AgSb₂F₁₂ (P1̄) by r²SCAN+D3(BJ) (remark: doubtful: two programs disagree under rVV10) => lattice parameter a 5.078 Å [experimental value: a = 5.224, b = 5.467, c = 8.779 Å (single crystal, single-crystal X-ray diffraction, on the paper's own axes)]